[DFT-PBEsol] manganese metasilicate (space group #148) (remark: doubtful): electron effective mass = 6.70 electron masses
[PBE+U] LiCdVF6 (space group P-31c): formation energy = -3.00 eV per atom
[rev-vdW-DF2] CrSSe (space group #156): magnetic moment = 0.71 μB per atom
[DFT-PBE] RbVCrO₆ (space group #74), external pressure of 2 GPa: computed smallest direct gap = 1.059 eV
[PBE+U] Sr2NiWO6 (space group I4/m): largest spin moment on one atom = 1.800 μB; vs observed: ordered moment = 1.9 μB (for Ni, give or take 0.2, at 1.5 K, by neutron diffraction, on a powder)
[AM05] β-lutetium pyrosilicate (remark: doubtful: it includes the strain energy of another functional's geometry): formation energy = -3.26 eV per atom
[PBE+D3(BJ)] hafnium ditelluride (space group #164), +2.4% [0001] uniaxial strain, lateral dimensions fixed: density of states within about 0.2 eV of the Fermi level = 0.296 states/eV per atom, mean Fermi velocity = 5.059 10⁵ m/s, energy relative to the unstrained cell = 2.446 meV/atom, uniaxial stress, positive in tension = 1.049 GPa
[PBE+D3(BJ)] MgSn₃O₄ (space group #99), external pressure of 6 GPa: volume = 15.0 Å³ per atom
[PET-OMAD-S (machine-learned potential)] TaNO (space group C2/m), +0.8% biaxial strain in the (001) plane: volume = 13.5 Å³ per atom; vs observed: unstrained TaNO (C2/m): volume = 13.51 Å³/atom (diffraction)
[PBE+D3(BJ)] HfZrTa2Te8 (space group P2/m), -2.4% uniaxial strain along [010]: density of states within about 0.4 eV of the Fermi level = 0.483 states/eV per atom, energy relative to the unstrained cell = 4.573 meV/atom, uniaxial stress, positive in tension = -2.293 GPa
[DFT-PBEsol] In₂GeHfO₇ (space group #8), +3% equibiaxial strain in (001): electron effective mass = 0.36 electron masses
[PBE+U] In₃Mn₂CoO₉ (space group #36): magnetic moment = 0.00 μB per atom